Task: estimate the LDA result for boron nitride (No. 42) (uniaxial strain ∥ [010]: -3%, transverse dimensions constant).
Answer: energy relative to the unstrained cell 1.248 meV/atom, uniaxial stress, positive in tension -1.135 GPa and hole mass (harmonic mean over directions) 0.889 m_e

Q: What does PBEsol+D3(BJ) give for Au₅Ga (No. 155) (+2% (11-20) biaxial strain)?
A: The computed band gap is 0.00 eV.

Task: estimate the r²SCAN result for Ni₉Al₂Ge (No. 164).
Answer: largest spin moment on one atom 0.276 μB

Q: What does WC give for AlWCAs (No. 156) (remark: doubtful: it includes the strain energy of another functional's geometry)?
A: The energy of formation is 0.34 eV/atom.

Task: estimate the PBE result for ordered KCl₀.₅Br₀.₅ (No. 123) (under 3 GPa) (remark: without LO-TO splitting).
Answer: top optical phonon 176 cm-1

Q: What does PBE give for Hf₂TaS₅Se (No. 156) (remark: doubtful: it includes the strain energy of another functional's geometry)?
A: The energy of formation is -1.39 eV/atom.

Q: What does WC give for HfTiN (No. 65)?
A: The density of states within about 0.2 eV of the Fermi level is 0.464 states/eV per atom.

Task: estimate the LDA result for BiFeO3 (R3c) (+2% biaxial strain in the (10-10) plane, other dimensions held).
Answer: net moment 0.56 μB/atom
Experimentally, BiFeO3 (perovskite) has a saturation moment per atom of 0.01 μB (in a saturating field, 5 K, weak ferromagnetism of canted antiferromagnet, epitaxial film, SQUID magnetometry).

Task: estimate the PBEsol result for zinc monoselenide (-1.5% (001) biaxial strain) (remark: without LO-TO splitting).
Answer: top optical phonon 217 cm-1
Experimentally, unstrained ZnSe (zincblende, F-43m) has a highest zone-centre phonon of 207 cm⁻¹ (Raman scattering).

Q: What does PBEsol give for ordered PtCoGe₀.₅Si₁.₅ (No. 6) (+2.4% (001) biaxial strain, out-of-plane dimension fixed)?
A: The density of states within about 0.2 eV of the Fermi level is 0.248 states/eV per atom and the mean in-plane stress, positive in tension is 9.742 GPa.

Q: What does PET-OMAD-S (machine-learned potential) give for ordered ZnSe₀.₅Te₀.₅ (No. 115)?
A: The volume is 25.1 Å³/atom.

Q: What does PBEsol give for SnAl2HfO6 (R3)?
A: The energy of formation is -2.74 eV/atom.